Simulation summary

Within PBE+D3(BJ), K8SeO3 (space group Pm-3m) is found to have a cell volume per atom of 25.2 A^3/atom.
TaPtSi2 (space group Pmn21) was studied in r2SCAN meta-GGA, where its cell volume per atom equals 14.7 A^3/atom.
Nb4VN5 (space group #12) was studied in DFT (PBE) (remark: not the ground state), where its cell volume per atom equals 10.4 A^3/atom.
Within PBE+D4, cubic strontium difluoride (under 2 GPa pressure) is found to have a cell volume per atom of 16.1 A^3/atom. Measurements on SrF2 (Fm-3m) at ambient pressure find a volume of 15.54 Å³/atom (diffraction).
Within EDIP (force field), 3C-carborundum ((111) biaxial strain, ε = +1.5%) is found to have a cell volume per atom of 10.6 A^3/atom. Experiment gives unstrained SiC (F-43m) a volume of 10.35 Å³/atom (diffraction).
Mg2Zn2S3Se (space group #156) was studied in BLYP, where its cell volume per atom equals 23.4 A^3/atom.
In3PAs2 (space group P3m1) was studied in PBE+D3(BJ), where its cell volume per atom equals 27.8 A^3/atom.
Lu2TaNbO8 (space group Immm) (+2.4% uniaxial strain along [001]) was studied in r2SCAN meta-GGA, where its cell volume per atom equals 13.1 A^3/atom.
Within r2SCAN meta-GGA, bismuth trioxide (space group #164) is found to have a cell volume per atom of 15.4 A^3/atom. Experiment gives Bi2O3 (P-421c) a volume of 16.88 Å³/atom (diffraction).
marcasite-type cobalt diarsenide (uniaxially strained by +2% along [100]) was studied in PET-OMAD-S (machine-learned potential), where its cell volume per atom equals 15.2 A^3/atom. Experimentally, unstrained CoAs2 (P21/c) has a volume of 15.42 Å³/atom (diffraction).
Ga3AlSb4 (space group Pm) was studied in DFT (PBEsol), where its cell volume per atom equals 28.7 A^3/atom.
Ge2Ga2Te5 (space group #164) ((0001) biaxial strain, ε = +2%) was studied in rev-vdW-DF2, where its cell volume per atom equals 27.5 A^3/atom.
Within SevenNet-l3i5 (machine-learned potential), GeBiGaSe4 (space group #119) (under 4 GPa pressure) is found to have a cell volume per atom of 23.9 A^3/atom.
Within DFT (PBEsol), Sc3GaN4 (space group #166) (uniaxially strained by +0.75% along [11-20]) is found to have a cell volume per atom of 10.8 A^3/atom.
Within r2SCAN meta-GGA, monoclinic CoGe (space group C2/m) is found to have a cell volume per atom of 13.0 A^3/atom.
Within DFT (PBE), TaVSe5 (space group #12) is found to have a cell volume per atom of 28.0 A^3/atom.
Within DFT (PBE), B2 TiCo (remark: doubtful) is found to have a cell volume per atom of 13.1 A^3/atom.
Within SevenNet-0 (machine-learned potential), SnWO5 (space group #38) is found to have a cell volume per atom of 14.6 A^3/atom.
In3P2As (space group #156) was studied in DFT-LDA, where its cell volume per atom equals 25.7 A^3/atom.
Within SevenNet-l3i5 (machine-learned potential), BaSr2MgGe2O8 (space group P-3m1) (-3% biaxial strain in the (0001) plane) is found to have a cell volume per atom of 13.7 A^3/atom.
Within BLYP, MgCu3O4 (space group P3m1) is found to have a cell volume per atom of 12.2 A^3/atom.
Sr2CaWO6 (space group Fm-3m) (at 4 GPa) was studied in DFT (PBEsol), where its cell volume per atom equals 13.5 A^3/atom. Measurements on Sr2CaWO6 (P21/c) at ambient pressure find a volume of 13.84 Å³/atom (293 K, diffraction).
Within r2SCAN+rVV10, Al2NP (space group R3m) (+2% biaxial strain in the (0001) plane) is found to have a cell volume per atom of 15.4 A^3/atom.
Ga2Al2As3Bi (space group #6) (uniaxially strained by -0.5% along [100]) was studied in PET-MAD-S 1.6+D3(BJ) (machine-learned potential), where its cell volume per atom equals 24.6 A^3/atom.
Mn2Fe2PtNi5 (space group #99) (uniaxially strained by +0.5% along [001]) was studied in DFT (PBE), where its cell volume per atom equals 12.2 A^3/atom.
MgZn5S6 (space group Cm) was studied in DFT (PBE), where its cell volume per atom equals 20.7 A^3/atom.
double perovskite Ba2ZnMoO6 (under 4 GPa pressure) was studied in SevenNet-0 (machine-learned potential), where its cell volume per atom equals 13.5 A^3/atom.
Within DFT (PBEsol), Cs4NaLiSb2Cl12 (space group I4/mmm) is found to have a cell volume per atom of 29.9 A^3/atom.
Within r2SCAN meta-GGA, Ga3AlN4 (space group #156) is found to have a cell volume per atom of 11.4 A^3/atom.
AgMg3 (space group #194) was studied in MACE-MPA-0 (machine-learned potential), where its cell volume per atom equals 20.3 A^3/atom.
Within r2SCAN meta-GGA, Na3PaF8 (space group I4/mmm) is found to have a cell volume per atom of 13.3 A^3/atom. Experimentally, it has a volume of 13.79 Å³/atom (diffraction).
Within r2SCAN meta-GGA, K2AgLuCl6 (space group Fm-3m) (at 1 GPa) is found to have a cell volume per atom of 28.0 A^3/atom.